First-principles data

With DFT-PBEsol, we obtain for ZrVN2 (P4/mmm, No. 123) a frequency of the lowest Γ-point optical mode (negative values denote imaginary frequencies) of 149.5 cm⁻¹.
Calculations on rock-salt magnesia with DFT-r2SCAN yield a bulk modulus B of 171 GPa. Experimentally, it has a bulk modulus of 167 GPa (300 K).
Calculations on Y2InN3 (Immm, No. 71) with MS2 yield a calculated bandgap energy of 1.5 eV.
Calculations on potassium aluminum tetrafluoride (I-4m2, No. 119) with HSE03 yield a calculated bandgap energy of 8.3 eV.
With DFT-PBEsol, we obtain for platinum cobalt oxide delafossite a near-Fermi-level density of states (DOS, window half-width ≈ 0.2 eV) of 1.087 states/eV per atom and an avg. Fermi velocity vF of 2.149 10⁵ m/s.
With rigid-ion Morse (force field), we obtain for Ba2SnTiO6 (P4/mmm, No. 123) ((001)-plane biaxial strain: -1%) a cell volume per atom of 13 Å^3/atom.
Calculations on Hg4MnB2O6 (Pnnm) with PBE+U yield a largest local magnetic moment (spin contribution) of 4.620 μ_B.
Calculations on Ga5AlN6 (Cm, No. 8) ((100)-plane biaxial strain: +1.5%) with DFT-PBE yield a cell volume per atom of 12 Å^3/atom.
Calculations on ordered ZnS0.875Te0.125 (P3m1, No. 156) (+1.2% axial strain in the [11-20] direction) with Stillinger-Weber (force field) yield a cell volume per atom of 21 Å^3/atom.
Calculations on ordered Hf0.4Zr0.6N (I4/mmm, No. 139) with DFT-PBE (remark: doubtful: it includes the strain energy of another functional's geometry) yield an E_f of -1.7 eV per atom.
Calculations on tetragonal zirconium oxide (+1.6% axial strain in the [100] direction) with DFT-PBEsol yield a length of lattice vector c of 5.170 Å, a theoretical density of 6.112 g cm⁻³, a nearest-neighbor distance averaged over all atoms of 2.076 Å, a minimum first-shell distance around Zr of 2.068 Å, a longest center-to-vertex distance in the Zr coordination polyhedron of 2.092 Å and a mean lateral strain ε_lat of -0.519 %. Measurements on unstrained ZrO2 (tetragonal, P42/nmc) find a = 3.578, c = 5.162 Å and a density of 6.1 g/cm³.
Calculations on rock-salt yttrium monotelluride with DFT-PBEsol yield a theoretical density of 6.426 g cm⁻³, a nearest-neighbor distance averaged over all atoms of 3.036 Å, an a of 6.071 Å and an average distance from the Te site to its 6 nearest neighbors of 3.036 Å. Experimentally, it has a = 6.095 Å (NaCl type).
With DFT (LDA), we obtain for stishovite (SiO2) (P42/mnm) (remark: doubtful: it includes the strain energy of another functional's geometry) a relative energy E_rel (reference: P213 structure) of -5.61 meV/atom.
Calculations on CoNiCu (P3m1, No. 156) with DFT-PBE yield a near-Fermi-level density of states (DOS, window half-width ≈ 0.2 eV) of 1.121 states/eV per atom, an avg. Fermi velocity vF of 2.920 10⁵ m/s, a DOS spin polarization near EF of -69.06 % and a largest local magnetic moment (spin contribution) of 1.668 μ_B.
With PET-MAD-S 1.6 (machine-learned potential), we obtain for YPb3 (Pm-3m, No. 221) a frequency of the lowest Γ-point optical mode (negative values denote imaginary frequencies) of 58.78 cm⁻¹.
With PET-OMat-S+D3(BJ) (machine-learned potential), we obtain for antimony tritelluride (R-3m, No. 166) (uniaxial strain ∥ [11-20]: +4.5%, transverse dimensions constant) (remark: without LO-TO splitting) a highest Γ-point phonon frequency of 158 cm⁻¹. When unstrained Sb2Te3 (rhombohedral layered tetradymite type, R-3m) is measured, the highest zone-centre phonon is 165.3 cm⁻¹ (single crystal, 300 K, Raman spectroscopy).
With MS2, we obtain for a 2D sheet of Bi5SbSeTe8 (in-plane strain: -1%, biaxial) a me* of 0.11 m_e.
With WC, we obtain for FePtNi2 (Cmmm, No. 65) a near-Fermi-level density of states (DOS, window half-width ≈ 0.2 eV) of 1.029 states/eV per atom, an avg. Fermi velocity vF of 2.803 10⁵ m/s, a DOS spin polarization near EF of -62.09 % and a largest local magnetic moment (spin contribution) of 2.992 μ_B.
With PET-OMat-S (machine-learned potential), we obtain for Y3Sc3GaN7 (R3m) an elastic stiffness constant C44 of 87.34 GPa.
Calculations on ScB7P8 (Pmm2, No. 25) with r2SCAN+D3(BJ) yield a theoretical density of 2.438 g cm⁻³, a nearest-neighbor distance averaged over all atoms of 1.907 Å, an a of 3.290 Å, a unit-cell edge length b of 13.72 Å, a length of lattice vector c of 5.561 Å and an average distance from the Sc site to its 3 nearest neighbors of 2.342 Å.
With DFT-PBEsol, we obtain for tetragonal tin(II) fluoride (uniaxial strain ∥ [001]: +4.5%, transverse dimensions constant) a mh* (harmonic average over directions) of 1.605 m_e, a strain-induced change in total energy of 1.925 meV/atom and a longitudinal stress in uniaxial tension (+) or compression (−) of 1.242 GPa.
With DFT-PBEsol, we obtain for Hg6S2SeTe3 (Cm) (on the lattice of Cd6S2SeTe3) a calculated bandgap energy of 0.0 eV.
Calculations on Pb4BeS4Se (Cm, No. 8) with DFT-PBE yield an E_f of -0.6 eV per atom.
With DFT-PBEsol, we obtain for Sn3SSe2 (Immm, No. 71) an E_f of -0.4 eV per atom.
With DFT-PBEsol, we obtain for barium calcium tungsten oxide (I4/m, No. 87) (remark: without LO-TO splitting) a highest Γ-point phonon frequency of 815 cm⁻¹. Experimentally, it has a highest zone-centre phonon of 834 cm⁻¹ (powder, Raman).
With GFN1-xTB (tight binding), we obtain for ordered In0.25Ga0.75N (Cm, No. 8) ((100)-plane biaxial strain: -1.5%) a strain-induced change in total energy of 3.699 meV/atom and a direction-averaged in-plane stress σip (positive for tension) of -2.902 GPa.
Calculations on Hf3Zr3WN7 (I4mm, No. 107) with PET-OMAD-S (machine-learned potential) yield a cell volume per atom of 11 Å^3/atom.
Calculations on Ni5Al3 (Cmmm, No. 65) (-3% biaxial (001) strain at constant perpendicular cell length) with EAM (force field) yield a strain-induced change in total energy of 28.44 meV/atom and a direction-averaged in-plane stress σip (positive for tension) of -14.21 GPa.
With DFT-PBEsol, we obtain for ordered W0.25Mo0.75 (Pmma, No. 51) (+1.2% axial strain in the [001] direction) a longest center-to-vertex distance in the W coordination polyhedron of 2.741 Å and a mean lateral strain ε_lat of -0.362 %.
Calculations on PdNi3Si2 (P-3m1, No. 164) (pressurized to 4.5 GPa) with DFT-PBE yield a cell volume per atom of 12 Å^3/atom.
Calculations on LiNiMnO4 (Imma) with PBE+U yield a calculated Eg sampled on the k-grid (possibly larger than the full-zone gap, set to 0 when less than 0.1 eV) of 0.18 eV.
With DFT-PBE, we obtain for Ho3NiAl10 (Pmmm, No. 47) an a of 4.022 Å, a unit-cell edge length b of 4.271 Å and a length of lattice vector c of 15.97 Å.